Ca2Mg3Ga [R-3m] by r2SCAN+SOC → density of states within about 0.4 eV of the Fermi level 0.574 states/eV per atom
Ta5Mo4Pt [P4/mmm], (110) surface, 6.8 Å film by r²SCAN → mean distance to the nearest neighbour 2.707 Å, distance between the film's outermost nuclei 4.518 Å, shortest distance between two atoms 2.663 Å
Sc3S2 [R-3c], (0001) surface, 8.8 Å film by r2SCAN+D3(BJ) → work function 4.14 eV
Y2Pt5Si2 [P4/mmm], neutral Y vacancy (12-fold site), 36-atom cell, from the pure elements by GGA-PBEsol → defect formation energy 4.88 eV
Al2 In5 Sb7 [Cm, monoclinic], boron at the aluminum position (site 1 of 2), 1 in 6 by r²SCAN → substitution energy 2.59 eV
Ce1 Ru4 Sn6 [I$\bar{4}$2m, tetragonal], (001) facet, 14.6 Å film by GGA-PBEsol → work function 4.71 eV
rock-salt cadmium selenide, lead at the cadmium position, 1 in 16 by r²SCAN → substitution energy -0.10 eV
YNi2Al3 [P6/mmm], Ga substituting for Al (site 1 of 2), 1 in 18 by LDA (remark: doubtful: it includes the strain energy of another functional's geometry) → substitution energy 0.07 eV
B1 Ga1 P1 Sb1 [P3m1, trigonal], neutral antimony antisite on the boron site, 36-atom cell, from the pure elements by LDA (remark: doubtful: it includes the strain energy of another functional's geometry) → defect formation energy 2.04 eV
ScIrSn [P4/nmm], Zr substituting for Sc, 1 in 8 by r²SCAN (remark: doubtful: the average over energy may be far from the value at the Fermi level itself, and can even change the other way) → density of states within about 0.4 eV of the Fermi level 0.403 states/eV per atom
titanium disulfide [P6$_{3}$mc, hexagonal] by optPBE-vdW (remark: doubtful: the gap is so narrow that the bands may be crossed or inverted) → calculated smallest direct gap 0.413 eV
Pt6AuIn [P4/mmm], neutral C interstitial, 32-atom cell, from the pure elements by PET-OMat-S (machine-learned potential) → defect formation energy 1.09 eV
Y4CoAg [C2/c], (001) surface, 11.6 Å film by MACE-MPA-0 (machine-learned potential) → surface energy 1.01 J/m²
Cr1 H1 O2 [Pc, monoclinic] by PBEsol+DMFT → largest lasting moment of a d shell in the paramagnet 2.921 μB, largest instantaneous moment of a d shell 3.059 μB
iron(III) selenide [R$\bar{3}$c, rhombohedral] by r²SCAN → density of states within about 0.4 eV of the Fermi level 0.743 states/eV per atom
Ta6RhPt5 [Immm], (001) surface, 5.9 Å film by r²SCAN → mean distance to the nearest neighbour 2.755 Å, distance between the film's outermost nuclei 3.844 Å, shortest distance between two atoms 2.740 Å
rock-salt cadmium sulfide [Fm$\bar{3}$m, cubic], germanium at the cadmium position, 1 in 27 by GGA-PBEsol → calculated widest gap near the Fermi level 0.768 eV, calculated gap between filled and empty levels 0.768 eV [observed: undoped CdS (phase not stated): band gap = 2.4 eV (bulk macrocrystals)]
Sr2MnS2F2 [P-4m2] by EV93 → largest spin moment on one atom 4.152 μB
C3 Si1 W4 [P6$_{3}$/mmc, hexagonal], indium at the silicon position, 25% In by r²SCAN → density of states within about 0.4 eV of the Fermi level 0.469 states/eV per atom
Au3 In4 Sn2 [I$\bar{4}$m2, tetragonal] by HSE (remark: doubtful: it includes the strain energy of another functional's geometry) → energy of formation -0.21 eV per atom
Mo1 Pd1 Ti1 Zr1 [F$\bar{4}$3m, cubic] by EAM (force field) → volume 18.1 Å³ per atom
titanium dioxide [P6$_{3}$/mmc, hexagonal] by HSE → volume 24.0 Å³ per atom [observed: TiO2 (P42/mnm): volume = 10.38 Å³/atom (diffraction)]
La2 Pd4 Sc1 Si3 [C222, orthorhombic], gallium at the silicon position (5-fold site), 1 in 9 by SevenNet-0 (machine-learned potential) → substitution energy 0.35 eV
VNi2Zn [P4/mmm], (110) surface, 3.6 Å film by r²SCAN → density of states within about 0.2 eV of the Fermi level 1.025 states/eV per atom